First-principles data

DFT-PBEsol gives CaPtCdSn (space group Amm2) (+3% biaxial strain in the (010) plane) a V/N of 22.6 A^3/atom.
DFT (r2SCAN) gives Al5GaN6 (space group P4/mmm) a V/N of 8.4 A^3/atom.
DFT-PBEsol predicts that ordered Hg0.5Zn0.5S0.5Se0.5 (space group R3m) (at 1 GPa) has a V/N of 23.4 A^3/atom.
DFT (r2SCAN) predicts that KCl has a V/N of 31.1 A^3/atom. Experimentally, it has a volume of 31.08 Å³/atom (298 K, diffraction).
DFT-PBEsol gives Nb5Si3 (space group I4/mcm) (+3% biaxial strain in the (001) plane) a V/N of 16.4 A^3/atom. As measured, unstrained Nb5Si3 (I4/mcm) has a volume of 15.91 Å³/atom (diffraction).
DFT-PBEsol gives ordered Ge0.5Si0.5O2 (space group P6_3mc) a V/N of 19.3 A^3/atom.
rVV10 predicts that GaNbZr2H6 (space group Amm2) (at 1.5 GPa) has a V/N of 10.6 A^3/atom.
PW91 gives rock-salt SiC a V/N of 8.4 A^3/atom. When SiC (R3m) is measured, the volume is 10.33 Å³/atom (diffraction).
DFT-PBE gives rock-salt InP (space group Fm-3m) a V/N of 21.3 A^3/atom. When InP (F-43m) is measured, the volume is 25.41 Å³/atom (diffraction).
DFT-PBEsol predicts that Sr2RuSnO6 (space group C2/m) (-1% uniaxial strain along [100]) has a V/N of 12.6 A^3/atom.
WC gives 2H-AlP a V/N of 20.5 A^3/atom.
DFT-PBEsol predicts that orthorhombic LaTiO3 (space group Pnma) (+0.75% biaxial strain in the (001) plane) has a V/N of 12.1 A^3/atom. When unstrained LaTiO3 (Pnma) is measured, the volume is 12.52 Å³/atom (diffraction).
PET-OMat-S (machine-learned potential) predicts that TaSi3C4 (space group P3m1) has a V/N of 11.4 A^3/atom.
DFT-PBEsol gives In2AlAs3 (space group P3m1) a V/N of 26.3 A^3/atom.
DFT-PBE predicts that PdCoNi (space group P-6m2) has a V/N of 12.7 A^3/atom.
DFT-PBEsol gives ordered Mg0.25Cd0.25Zn0.5O (space group Pm) a V/N of 13.5 A^3/atom.
vdW-DF-cx gives Co3In2 (space group P-3m1) (remark: not the ground state) a V/N of 15.5 A^3/atom.
GFN1-xTB (tight binding) predicts that ordered Si0.5Ge0.3Sn0.2 (space group R3m) (+0.75% biaxial strain in the (0001) plane) has a V/N of 24.8 A^3/atom.
PBE+U gives AgFeRhF6 (space group P4_2nm) a V/N of 14.1 A^3/atom.
PET-OMat-S (machine-learned potential) gives Tb2BiO2 (space group I4/mmm) (+3% biaxial strain in the (100) plane) a V/N of 21.6 A^3/atom.
DFT-PBE gives TmMg (space group Pm-3m) a V/N of 28.8 A^3/atom. Experiment gives TmMg (Pm-3m) a volume of 25.47 Å³/atom (diffraction).
DFT-PBE gives AgCu3O2 (space group R-3m) (at 8 GPa) a V/N of 13.5 A^3/atom.
DFT (r2SCAN) predicts that ordered W0.5Mo0.5 (space group Cmme) (-1.6% biaxial strain in the (001) plane) has a V/N of 15.5 A^3/atom.
DFT-PBEsol predicts that GaAlNP (space group Cm) (-1% biaxial strain in the (010) plane) has a V/N of 14.8 A^3/atom.